Formula; Space group; Functional; Remark; Formation energy [eV per atom]; measured
cubic Hg₃Te₂F₂; I2₁3, cubic; PBEsol; -; -0.71; -
rhombohedral In₅Ga₂AsSb₆; R3m, rhombohedral; r2SCAN; -; -0.24; -
trigonal Sn₂ReMoS₈; P3m1, trigonal; r2SCAN; doubtful: it includes the strain energy of another functional's geometry; -0.34; -
monoclinic Fr₂Cs₃RbH₆; Cm, monoclinic; r2SCAN+SOC; -; -0.24; -
hexagonal BeZn₂SeTe₂; P6₃mc, hexagonal; r2SCAN; -; -0.61; -
trigonal Mg₂Pb₂SSe₃; P3m1, trigonal; PBEsol+D3(BJ); doubtful: it includes the strain energy of another functional's geometry; -0.71; -
monoclinic K₂Au₂ICl₃; Cm, monoclinic; HSE06; doubtful: it includes the strain energy of another functional's geometry; -1.13; -
TaTiSi4; Cm; MS2; doubtful: it includes the strain energy of another functional's geometry; 0.03; -
trigonal TaWS₃Te; P3m1, trigonal; r2SCAN; doubtful: it includes the strain energy of another functional's geometry; -0.81; -
orthorhombic Cu₂Au; Immm, orthorhombic; PET-OMat-S (machine-learned potential); -; -0.04; -
Hf4ZnGeC2; P-6m2; PBEsol; -; -0.74; -
tetragonal Ru₂Pt; I4/mmm, tetragonal; PET-OMat-S (machine-learned potential); -; -0.01; -
ScGa4AlSb6; P3m1; r2SCAN+rVV10+SOC; -; -0.25; -
orthorhombic Bi₂O₂Se; Immm, orthorhombic; MACE-MPA-0 (machine-learned potential); -; -0.99; Bi2O2Se (I4/mmm): formation enthalpy = -438 kJ/mol (give or take 0.035, at 298 K, from decomposition pressures)
Ag3AuSn2; P-3m1; PET-OMat-S (machine-learned potential); -; 0.03; -
trigonal Hg₂PtCu₃; P3̄m1, trigonal; LDA; doubtful: it includes the strain energy of another functional's geometry; 0.02; -